compound  symmetry  system  functional  result  expt.
GaAlS3  R32  -  DFT-PBEsol  elastic tensor component C13 56.66 GPa; elastic tensor component C33 171.5 GPa; elastic tensor component C44 35.88 GPa; Poisson's ratio (Hill) 0.306; aggregate compressional wave velocity VP 6.568 km/s; transverse acoustic velocity vT in polycrystalline form 3.472 km/s  -
RbNaMgSe2  #119  -  mBEEF  reciprocal of the direction-averaged inverse hole effective mass 1.385 m₀  -
ZnPSe  #31  -  hybrid DFT (HSE06)  calculated band gap 0.00 eV  -
Sr2TiNbO6  #87  uniaxial strain ε = +3% along [110]  MACE-MPA-0 (machine-learned potential)  cell volume per atom 13.1 Å3/atom  -
Ti2Sn  #194  under biaxial strain of +1.5% in the (0001) plane  PET-OMat-S (machine-learned potential)  cell volume per atom 18.9 Å3/atom  unstrained Ti2Sn (P63/mmc): volume 17.81 Å³/atom (diffraction)
Ca2CdSeO6  #148  -  CHGNet 0.3.0+D3(BJ) (machine-learned potential)  bulk modulus B 155 GPa  -
Mg6CdO7  #166  -  DD-r²SCANH  calculated Eg (direct) 5.483 eV  -
Ge8SiC  #44  -  mBEEF  density of states N(E) averaged over approximately EF ± 0.2 eV 0.033 states/eV per atom  -